First-principles data

Calculations on Sn2GeSi in R3m with optB86b-vdW yield a calculated band gap E_g of 0.00 eV.

Calculations on α-Fe2O3 in R-3c with DFT-HSE06 yield a calculated band gap E_g of 2.25 eV. In experiments on it, the band gap is 2.2 eV (hematite, direct).

With DFT-r2SCAN, we obtain for the (110) face of beta-AlNi (4.1 Å film) a calculated band gap E_g of 0.00 eV. Experimentally, bulk AlNi (CsCl structure, Pm-3m) has a band gap of 0 eV (metallic, no gap).

Calculations on LuFeNiB2C in I-4m2 with DFT (LDA) yield a calculated band gap E_g of 0.00 eV.

Calculations on Ge4Si3C in P3m1 with PW91 yield a calculated band gap E_g of 0.00 eV.

With r²SCAN+rVV10, we obtain for a sheet of BiTeI in P3m1 (1 layer) a calculated band gap E_g of 1.87 eV. Measurements on bulk BiTeI (P3m1) find a band gap of 0.38 eV.

Calculations on the (001) face of ScTaO4 in C2/m (6.5 Å film) with DFT-PBE yield a calculated band gap E_g of 3.93 eV.

Calculations on a free-standing 2D crystal of α-PbO in P4/nmm (2 layers) with r²SCAN+rVV10 yield a calculated band gap E_g of 2.32 eV. When bulk PbO (tetragonal, P4/nmm) is measured, the band gap is 1.9 eV (indirect).

Calculations on a (0001) film of GaP (about 13 Å thick, with Al for the outermost Ga) with DFT-PBE yield a calculated band gap E_g of 0.00 eV.

Calculations on zinc blende SiC with HSE06@PBE yield a calculated band gap E_g of 2.25 eV. Experiment gives it a band gap of 2.36 eV (3C, 298 K).

Calculations on the (001) face of ScInN2 in I41/amd (4.5 Å film) with WC (remark: doubtful: the gap is so narrow that the bands may be crossed or inverted) yield a calculated band gap E_g of 0.06 eV.

With DFT-PBE, we obtain for the (11-20) surface of α-Ta2C in P-3m1 (7.7 Å film) a calculated band gap E_g of 0.00 eV. In experiments on bulk Ta2C (P-3m1), the band gap is 0 eV (a metal, no gap).

With revPBE, we obtain for ZrOS in P213 a calculated band gap E_g of 2.50 eV.

With PBE+D3(BJ), we obtain for a free-standing 2D crystal of ZrSn2Se6 in C2/m (1 layer) a calculated band gap E_g of 0.27 eV.

Calculations on Ni2P2S3Te3 in Cm with rev-vdW-DF2 yield a calculated band gap E_g of 0.00 eV.

With DFT (LDA), we obtain for Ba4Si7Ge in C2 a calculated band gap E_g of 0.00 eV.

With HSE06@PBE, we obtain for the (11-20) face of SnSi3 in R3m (8.1 Å film, hydrogen-capped) a calculated band gap E_g of 1.76 eV.

Calculations on the (11-20) surface of La2FeAlO6 in R-3 (8.3 Å film) with DFT-PBE (remark: not the ground state) yield a calculated band gap E_g of 0.30 eV.

With DFT-PBE, we obtain for a (110) film of Li (about 11 Å thick, with Cd for the outermost Li) a calculated band gap E_g of 0.00 eV.

Calculations on Mo2SSe3 in Pmn21 with rev-vdW-DF2 yield a calculated band gap E_g of 0.81 eV.

Calculations on a sheet of GeSb2Se2Te2 in R3m (2 layers) with rev-vdW-DF2 yield a calculated band gap E_g of 0.00 eV.

With HSE06@PBE, we obtain for the (110) face of zinc blende ZnS in F-43m (15.1 Å film) a calculated band gap E_g of 3.55 eV. As measured, bulk ZnS (zincblende, F-43m) has a band gap of 3.68 eV (300 K).

With HSE06+D3(BJ), we obtain for a free-standing 2D crystal of GaAlO3 in R3m (3 layers) a calculated band gap E_g of 0.00 eV. When GaAlO3 (alloy, R-3c) is measured, the band gap is 6.45 eV (film, XPS energy-loss onset).

With DFT-PBE, we obtain for the (11-20) face of MgZnO2 in P3m1 (9.9 Å film) a calculated band gap E_g of 2.04 eV. As measured, Mg0.5Zn0.5O (alloy) has a band gap of 4.5 eV (film).

Calculations on monoclinic HfO2 in P21/c with AM05 yield a calculated band gap E_g of 4.00 eV. Measurements on it find a band gap of 6.0 eV (monoclinic, approximate).

Calculations on Cd2SiGeAs4 in I-4 with DFT-r2SCAN yield a calculated band gap E_g of 0.56 eV.

Calculations on the (001) surface of NiCu4 in C2/m (16.3 Å film) with r²SCAN+rVV10 yield a calculated band gap E_g of 0.00 eV. In experiments on bulk Cu0.8Ni0.2 (alloy), the band gap is 0 eV (metallic, no gap).

With DFT-HSE06, we obtain for the (100) face of MgCd2Zn3O6 in C2 (15.2 Å film) a calculated band gap E_g of 2.22 eV.

With rVV10, we obtain for B1 LaTe a calculated band gap E_g of 0.00 eV. When it is measured, the band gap is 0 eV (NaCl type, a metal, no gap).

With DFT-HSE06, we obtain for the (100) surface of LaCuOSe in P4/nmm (8.1 Å film) a calculated band gap E_g of 2.38 eV. When bulk LaCuOSe (P4/nmm) is measured, the band gap is 2.82 eV.

With HSE06+D3(BJ), we obtain for CdHgGa2Al2Te8 in C2 a calculated band gap E_g of 1.95 eV.

With DFT-r2SCAN, we obtain for the (101) face of PdPb2 in I4/mcm (4.5 Å film) a calculated band gap E_g of 0.00 eV. Measurements on bulk PdPb2 (C16, I4/mcm) find a band gap of 0 eV (a metal, no gap).